Calculated properties

Formula  Symmetry  System  Theory  Remark  Result  observed
MoWSe4  P-6m2, #187  -  LDA  doubtful: it includes the strain energy of another functional's geometry  formation energy from the elements -0.67 eV/atom  -
Pb2NaRbF6  P4/mmm, #123  -  revPBE+D3(BJ)  doubtful: it includes the strain energy of another functional's geometry  formation energy from the elements -2.30 eV/atom  -
AgOs2LiO6  R32, #155  -  PET-OMat-S (machine-learned potential)  -  compression modulus 177 GPa  -
PbNa2GeS4  C2/m, #12  -  PBEsol  -  atomic volume 21.6 Å3/atom  -
ScPd2In  Fm-3m  on the lattice of ScAg2In  PBE  -  DOS near EF (about ±0.2 eV) 0.563 states/eV per atom; average Fermi velocity 6.183 10⁵ m/s; G_VRH 27.52 GPa; Young's modulus (Voigt–Reuss–Hill average) 73.22 GPa; elastic modulus C11 93.42 GPa; elastic modulus C12 61.15 GPa  -
HfSiO4  Cmmm  -1.2% biaxial strain in the (100) plane  PBE  -  atomic volume 10.2 Å3/atom  unstrained HfSiO4 (I41/amd): volume 10.73 Å³/atom (diffraction)
Nb  Fm-3m  -  r2SCAN  -  DOS near EF (about ±0.2 eV) 1.350 states/eV per atom; average Fermi velocity 5.353 10⁵ m/s  -
NbSSe  P-6m2, #187  -3% uniaxial strain along [0001]  GFN1-xTB (tight binding)  -  atomic volume 16.1 Å3/atom  -
ZrPbO2I2  P4mm, #99  -  SevenNet-0+D3(BJ) (machine-learned potential)  -  lowest zone-centre optic mode frequency (negative when imaginary) 51.45 cm^-1  -
ZrTiO4  P-4m2, #115  -  LDA+U  -  calculated VBM–CBM gap 2.71 eV  ZrTiO4 (alloy, Pbcn): band gap 3.65 eV (diffuse reflectance at room temperature)
MoBaSe4  I41/a, #88  -  WC  -  atomic volume 30.5 Å3/atom  -
InPdLi2  F-43m, #216  -  r2SCAN+rVV10  -  density of states at the Fermi energy 0.355 states/eV per atom; average Fermi velocity 9.323 10⁵ m/s  -
Al2Te3  Cc, #9  -  AM05  -  atomic volume 32.2 Å3/atom  -
VTa2N3  P-6m2, #187  -  PBEsol  -  DOS near EF (about ±0.4 eV) 0.381 states/eV per atom  -
Au2C  P42/mnm, #136  -  PBEsol  -  calculated VBM–CBM gap 0.00 eV  -
AlB5N6  R32, #155  +2% biaxial strain in the (0001) plane  GFN1-xTB (tight binding)  -  calculated min. direct gap 2.163 eV  -